crystal; space group; case; method; remark; result; measured
HfSiO4; I41/amd; +2.25% shear strain between [100] and [001]; optB88-vdW; -; calculated smallest direct gap 5.717 eV; -
cinnabar (HgS); P3_221, no. 154; -1% biaxial strain in the (0001) plane; GW (G₀W₀@PBE); -; calculated band gap 1.8 eV; unstrained HgS (hexagonal, P3121): band gap 2.0 eV (300 K)
Rb2MnO2; Pbcn, no. 60; -; DFT (r2SCAN); -; net magnetic moment 0.0 μB per atom; -
Ag5CdSn2; Pmm2, no. 25; -; DFT (PBEsol); without LO-TO splitting; highest zone-center phonon frequency 159 cm⁻¹; -
ordered InSe0.5S0.5; P-6m2, no. 187; -; vdW-DF-cx; -; calculated band gap 0.4 eV; -
HfZr2NbO8; C222, no. 21; -; TPSS; doubtful: it includes the strain energy of another functional's geometry; formation energy -3.2 eV per atom; -
InAlGa2S6; Cm, no. 8; -; HSE06@PBE; -; calculated band gap 2.5 eV; -
Fe4N; Pm-3m, no. 221; -; WC; -; "density of states within about 0.2 eV of the Fermi level 1.091 states/eV per atom; spin polarisation near the Fermi level -27.15 %; largest spin moment on one atom 2.877 μB"; ordered moment 2 μB (for Fe, face-centre site)
Fe2PtPd; Cmmm, no. 65; -; EAM (force field); -; bulk modulus 194 GPa; -
La2GaAlO6; C2/m, no. 12; -; MACE-MPA-0 (machine-learned potential); -; volume 12 Å³ per atom; -
Hf2TiS3Se3; P3m1, no. 156; -; MACE-MPA-0+D3(BJ) (machine-learned potential); without LO-TO splitting; highest zone-center phonon frequency 327 cm⁻¹; -
SrPbZr2O6; I-42m, no. 121; -3% biaxial strain in the (001) plane; mBJ; -; calculated band gap 4.1 eV; -
BiAlO3; P6_3/mmc, no. 194; on the lattice of InAlO3; PBE+D4; -; calculated smallest direct gap 1.706 eV; -
LaLu3O6; P3m1, no. 156; -; hybrid DFT (HSE06); -; calculated smallest direct gap 5.745 eV; -
NiPt; R-3m, no. 166; -; DFT-LDA; -; "density of states within about 0.2 eV of the Fermi level 1.627 states/eV per atom; mean Fermi velocity 3.156 10⁵ m/s; spin polarisation near the Fermi level -51.41 %; largest spin moment on one atom 0.658 μB"; Ni0.5Pt0.5 (alloy, Fm-3m): ordered moment 0.28 μB (for Ni, magnetic diffuse neutron scattering)
BaSrHfZrO6; Pmmm, no. 47; -0.5% uniaxial strain along [001]; PET-OMat-S+D3(BJ) (machine-learned potential); -; "energy relative to the unstrained cell 0.253 meV/atom; uniaxial stress, positive in tension -1.145 GPa"; -
CoAl7; Pmmm; +1.5% biaxial strain in the (001) plane; DFT-LDA; -; calculated band gap 0.0 eV; -
ScIn2GaO6; R3, no. 146; +0.75% biaxial strain in the (0001) plane; DFT (PBEsol); -; mean electron effective mass 0.27 electron masses; -
CuBe4P3; P-6m2; at 1 GPa; DFT (r2SCAN); -; density of states within about 0.2 eV of the Fermi level 0.337 states/eV per atom; -
TaAsCl; -; free-standing 2D crystal, +3.2% uniaxial strain along a shortest lattice vector, other dimensions held; DFT (PBE); -; "density of states within about 0.2 eV of the Fermi level 0.672 states/eV per atom; uniaxial stress, positive in tension 0.897 N/m"; -
Co2AgPd2Si5; P4mm; -; DFT (PBEsol); -; "lattice constant a 2.803 Å; lattice constant c 16.55 Å; density 7.394 g/cm³; mean distance to the nearest neighbour 2.496 Å"; -
BaSc2ZrO6; P4/mmm; -; DFT (PBEsol); doubtful; hole mass (harmonic mean over directions) 0.945 m_e; -
MnFe3Pt2Ni2; Pmmm, no. 47; -; DFT (PBEsol); -; "density of states within about 0.2 eV of the Fermi level 0.989 states/eV per atom; spin polarisation near the Fermi level -41.99 %; largest spin moment on one atom 3.064 μB"; -
AlB2-type ZrB2; P6/mmm, no. 191; -; TPSS; -; density of states within about 0.2 eV of the Fermi level 0.105 states/eV per atom; -
PbGe2; P3m1, no. 156; -; PBE+SOC; -; calculated band gap 0.0 eV; -
V6Pd16Ge7; I-42m, no. 121; -; DFT (PBE); -; largest spin moment on one atom 1.540 μB; -
Rb2PtF6; P-3m1; -; vdW-DF-C09; doubtful: it includes the strain energy of another functional's geometry; formation energy -2.4 eV per atom; -
Ca4BiAs; I4mm, no. 107; at 1.5 GPa; DFT (PBEsol); -; lowest optical phonon at the zone centre (negative if imaginary) 72.74 cm⁻¹; -
CsCl-type MgAg; -; -1.5% biaxial strain in the (111) plane; SevenNet-0 (machine-learned potential); -; volume 18 Å³ per atom; unstrained MgAg (Pm-3m): volume 17.64 Å³/atom (diffraction)
Na2Zn2O3; P2_1/c, no. 14; -2.4% biaxial strain in the (100) plane; DFT (PBEsol); -; volume 12 Å³ per atom; unstrained Na2Zn2O3 (P21/c): volume 12.91 Å³/atom (diffraction)
SiTi; I-4m2, no. 119; -; PET-OMAD-S (machine-learned potential); -; formation energy -0.3 eV per atom; SiTi (Pnma): formation enthalpy -39.2 kcal/mol (298 K)
Ge2SnTiO6; Pmm2, no. 25; -; revPBE; doubtful; hole mass (harmonic mean over directions) 0.857 m_e; -